Simulation summary

Within r2SCAN+rVV10, monoclinic CsLiMgTe2 [C2/m] is found to have a mean atomic volume of 34.3 Å^3/atom.

trigonal TiWTaC3 [P3m1] was studied in WC, where its formation energy from the elements equals -0.58 eV per atom.

Within PBEsol, orthorhombic ZrTiSi2 [Amm2] is found to have a formation energy from the elements of -0.90 eV per atom.

open-framework Si (Si24) [Cmcm] (+1% biaxial strain in the (010) plane, other dimensions held) was studied in SCAN+rVV10, where its strain energy per atom equals 2.611 meV atom⁻¹ and its mean in-plane stress (negative in compression) equals 1.979 GPa.

Within LDA, orthorhombic Cd3ZnSTe3 [Amm2] is found to have a computed energy band gap of 0.00 eV.

Al2C [P-3m1] (on the lattice of Al2B) was studied in r2SCAN+rVV10, where its DOS within ~0.2 eV of E_F equals 0.372 states/eV per atom.

Y4InAl2N7 [R3m] was studied in PBEsol, where its formation energy from the elements equals -1.25 eV per atom.

In experiments on Ga0.5In0.5Sb (alloy, F-43m), the band gap is 0.43 eV. CuAu-ordered InGaSb2 (1 + 1 superlattice) was studied in r²SCAN, where its computed energy band gap equals 0.00 eV.

Within HISS, cubic InSnCu4 [F-43m] is found to have a DOS within ~0.2 eV of E_F of 0.191 states/eV per atom.

Within LDA, hexagonal K2SeS [P6_3mc] (+3% biaxial strain in the (0001) plane) is found to have a mean atomic volume of 29.7 Å^3/atom.

Within r²SCAN, cubic Tl3SO4F [P-43m] (on the lattice of Cs3SO4F) is found to have a lowest optical phonon frequency at Γ (imaginary shown as negative) of -99.60 cm-1.

Within PBEsol, RhGe2 [I4/mcm] is found to have a c33 of 283.6 GPa, a c44 of 38.43 GPa, a Hill-averaged Poisson ratio of 0.326, a v_L (polycrystal) of 5.191 km s⁻¹, a polycrystalline transverse sound velocity of 2.638 km s⁻¹ and a Θ_D (elastic) of 353.4 K.

Within LDA, tetragonal Ti7Mo [P4/mmm] is found to have a mean atomic volume of 15.6 Å^3/atom.

Within SCAN0, Mg2SnZnO4 [Pmm2] is found to have a computed energy band gap of 2.57 eV.

Within r²SCAN, tetragonal Al4GaNAs4 [I-4] (remark: without LO-TO splitting) is found to have a maximum zone-center phonon frequency (no LO-TO splitting) of 575 cm-1.

Within r²SCAN, tetragonal TiZn2Sb [I-4m2] is found to have a ρλ perpendicular to the c-axis of 14.75 10⁻¹⁶ Ω m² and a ρλ product along [001] of 20.55 10⁻¹⁶ Ω m².

Within PBEsol, rhombohedral Mg3Zn4O7 [R3m] is found to have a formation energy from the elements of -1.96 eV per atom.

Experimentally, SnPS3 (P21/c) has a volume of 22.66 Å³/atom (diffraction). rhombohedral SnPS3 [R-3] was studied in r2SCAN+rVV10, where its mean atomic volume equals 24.1 Å^3/atom.

Within PBEsol, trigonal HfNb3Ga2N2 [P3m1] is found to have a bulk modulus B of 181 GPa.

Within r²SCAN, tetragonal Cs2CaH2F2 [I4/mmm] (at 2 GPa) is found to have a mean atomic volume of 21.1 Å^3/atom.

hexagonal KCaYF6 [P-6] was studied in HSE06, where its mean atomic volume equals 13.4 Å^3/atom.

SrCaO4 [C2] was studied in MVS, where its computed minimum vertical band gap equals 4.064 eV.

Within r²SCAN, monoclinic ScGaAl2N4 [Cm] (-2% uniaxial strain along [001]) is found to have a strain energy per atom of 3.347 meV atom⁻¹ and a uniaxial normal stress (compression negative) of -4.466 GPa.

Within PET-OMat-S (machine-learned potential), rhombohedral MgLu2SiO6 [R-3] is found to have a lowest optical phonon frequency at Γ (imaginary shown as negative) of 95.66 cm-1.

tetragonal Y2ZnSb4 [P-4m2] was studied in PBEsol (remark: without LO-TO splitting), where its maximum zone-center phonon frequency (no LO-TO splitting) equals 191 cm-1.

Zr4AgGa [I422] was studied in MACE-MPA-0 (machine-learned potential), where its c44 equals 38.45 GPa, its Hill-averaged Poisson ratio equals 0.383, its v_L (polycrystal) equals 4.030 km s⁻¹, its polycrystalline transverse sound velocity equals 1.754 km s⁻¹ and its Θ_D (elastic) equals 212.9 K.

As measured, unstrained HfC (rock salt, Fm-3m) has a resistivity of 45 μΩ cm. Within PBEsol, rock-salt hafnium carbide (+0.5% uniaxial strain along [110]) is found to have an intrinsic resistivity at 300 K of 13.8 uOhm cm.

Within PBEsol, rhombohedral In3Al2P4Sb [R3m] is found to have a lowest optical phonon frequency at Γ (imaginary shown as negative) of 28.13 cm-1.

FePtSi2 [P4/mmm] was studied in MACE-MPA-0 (machine-learned potential), where its bulk modulus B equals 231 GPa.

rhombohedral Ca2CdWO6 [R3] was studied in r²SCAN, where its static k value equals 17.5.

In experiments on NbO (Pm-3m), a = 4.211 Å (cubic) and the density is 7.3 g/cm³ (X-ray). Within r²SCAN, cubic niobium monoxide [Pm-3m] is found to have a length of lattice vector a of 4.217 Å, a theoretical density of 7.233 g/cm³, a mean NN distance of 2.109 Å, a shortest O–neighbor distance in the first coordination shell of 2.109 Å and a maximum first-shell bond length around oxygen of 2.109 Å.

trigonal MgCd2S2Te [P3m1] (at 6 GPa) was studied in HISS, where its computed minimum vertical band gap equals 1.374 eV.